Formula  Symmetry  System  Method  Result  experimental value
Ir2Rh  Immm  on the lattice of Ir2Ni  r2SCAN  density of states within about 0.2 eV of the Fermi level 0.858 states/eV per atom; mean Fermi velocity 6.001 10⁵ m/s  -
HgGaSe2  R-3m  -  PBEsol  formation energy -0.31 eV per atom  -
chalcopyrite zinc tin arsenide  -  -  PBEsol  volume 25.0 Å³ per atom  volume = 25.04 Å³/atom (diffraction)
Ti4PtCu  P4/mmm  -  r2SCAN+SOC  calculated band gap 0.00 eV  -